Calculated properties

hexagonal B1 Ga3 Hf5 in P6$_3$/mcm
functional: DFT-r2SCAN
ΔE$_f$: -0.61 eV atom⁻¹

tetragonal Ca2 Ga1 P3 Pt7 in I$\bar{4}$m2
functional: DFT-r2SCAN
N(E$_F$): 0.31 per eV per atom

tetragonal In1 Sb2 Zn1 in I$\bar{4}$2d
functional: r2SCAN+rVV10
Zn 3d orbital occupancy per atom: 10
barycentre of the filled part of the Zn 3d band referenced to the Fermi energy: -6.87 eV
In 5s orbital occupancy per atom: 1.2
barycentre of the filled part of the In 5s band referenced to the Fermi energy: -5.57 eV
In 5p orbital occupancy per atom: 1.9
Sb 5s orbital occupancy per atom: 1.7

hexagonal F1 P3 Sr5 in P6$_3$/mcm
functional: r2SCAN+rVV10
m$_e$* (∥ ab): 1.5 m_0
m$_e$* along c: 0.43 m_0

triclinic Cl6 Cs1 Cu1 I2 in P$\bar{1}$
functional: r2SCAN+rVV10
N(E$_F$) with SOC: 0.39 per eV per atom

Cu5Ag2 in C2/m
functional: DFT-r2SCAN
⟨ε$_2$^inter⟩ (800–2500 nm): 11

tetragonal Sb3 Sc2 Zr1 in I4/mmm
functional: r2SCAN+rVV10
bare plasma frequency ω$_{pl}$: 3.76 eV
rms Fermi velocity ⟨v_F²⟩^(1/2): 6.20 ×10⁵ m/s
ρ·λ: 22.4 ×10⁻¹⁶ Ω m²
minimum plasma frequency: 3.67 eV
largest principal plasma frequency: 3.92 eV
best-axis ρλ: 21.9 ×10⁻¹⁶ Ω m²

tetragonal Al1 In3 Mg4 in P4/mmm
functional: DFT-r2SCAN
mean Bader atomic volume of magnesium: 7.6 Å3
mean Bader atomic volume of indium: 37.3 Å3
mean Bader atomic volume of aluminum: 33.4 Å3

W2O3(PO4)2 in Pnnm
functional: DFT-r2SCAN
average Bader charge of W: 3.18 e
average Bader charge of P: 3.91 e
average Bader charge of O: -1.29 e

orthorhombic Ag2 Ge1 In1 Se4 in Pmn2$_1$
functional: r2SCAN+rVV10
11 component of the elastic stiffness tensor in Voigt notation: 96.4 GPa
12 component of the elastic stiffness tensor in Voigt notation: 48.4 GPa
13 component of the elastic stiffness tensor in Voigt notation: 45.4 GPa
22 component of the elastic stiffness tensor in Voigt notation: 54.2 GPa
23 component of the elastic stiffness tensor in Voigt notation: 28.3 GPa
33 component of the elastic stiffness tensor in Voigt notation: 73.8 GPa

orthorhombic Cs1 La2 Li1 S4 in Cmcm
functional: r2SCAN+rVV10
effective electron mass in the a direction: 0.42 m_0
conduction-band effective mass along b: 0.97 m_0
m$_e$* along c: 1.9 m_0

monoclinic Ca1 Ge2 Nb1 O7 in C2
functional: DFT-r2SCAN
magnetic moment at the Nb site: 0.47 μ_B

orthorhombic Mg9 Pd2 Y3 in Immm
functional: DFT-r2SCAN
EFG V$_{zz}$ (Pd): 6.92 ×10²¹ V/m²
η of the EFG at Pd: 0.83
absolute value of eQV_zz/h at the palladium nucleus: 110 MHz
highest NQR transition frequency for Pd: 30.1 MHz

Mg2PtZn in Cmcm
functional: DFT-r2SCAN
ρλ product along the least favorable axis: 15.3 ×10⁻¹⁶ Ω m²

P2Te2O9 in Cc
functional: DFT-HSE06
calculated bandgap: 5.07 eV
lab value: band gap = 4.3 eV

tetragonal Ag1 Ga1 Hg2 Se4 in I$\bar{4}$2m
functional: r2SCAN+rVV10
imaginary part of the interband dielectric function at 3 eV: 5.0
imaginary part of the interband dielectric function at 5 eV: 6.8

tetragonal Mn1 Mo1 Sc2 in P4mm
functional: DFT-r2SCAN
imaginary part of the interband dielectric function at 3 eV: 14
imaginary part of the interband dielectric function at 5 eV: 8.8

tetragonal Al1 Au1 La2 in P4/mmm
functional: DFT-r2SCAN
mean Bader atomic volume of lanthanum: 24.2 Å3
mean Bader atomic volume of gold: 30.6 Å3
mean Bader atomic volume of aluminum: 30.4 Å3

trigonal Ce1 Cl6 Mg1 Tl1 in P$\bar{3}$1c
functional: r2SCAN+U
volume per atom: 31.6 Å³ per atom

monoclinic Br6 Ca1 Rb1 Ti1 in C2/c
functional: r2SCAN+U+rVV10
magnetic moment at the Ti site: 0.89 μ_B

Heusler LaCu$_2$In
functional: DFT-r2SCAN
unscreened Drude plasma frequency ħω_p: 4.10 eV
lowest plasmon energy ħω_pl: 12.43 eV
negative of the ratio of the real to the imaginary part of the permittivity at 633 nm: 0.59
solar absorptance of an opaque sample: 40 %
luminous transmittance of a 10 nm thick film: 31 %
⟨ε$_2$^inter⟩ (800–2500 nm): 33

Li3Cu2W4O16 in P1
functional: DFT-r2SCAN
ΔE$_f$: -2.03 eV atom⁻¹

Tl2Ge2S5 in C2/c
functional: r2SCAN+rVV10
S 3p orbital occupancy per atom: 4.5
centroid of the occupied S 3p PDOS (E$_{VBM}$ = 0): -2.47 eV

Y4Bi3Se in Cmmm
functional: r2SCAN+rVV10
11 component of the elastic stiffness tensor in Voigt notation: 116 GPa
12 component of the elastic stiffness tensor in Voigt notation: 18.5 GPa
13 component of the elastic stiffness tensor in Voigt notation: 60.0 GPa
22 component of the elastic stiffness tensor in Voigt notation: 158 GPa
23 component of the elastic stiffness tensor in Voigt notation: 19.7 GPa
33 component of the elastic stiffness tensor in Voigt notation: 114 GPa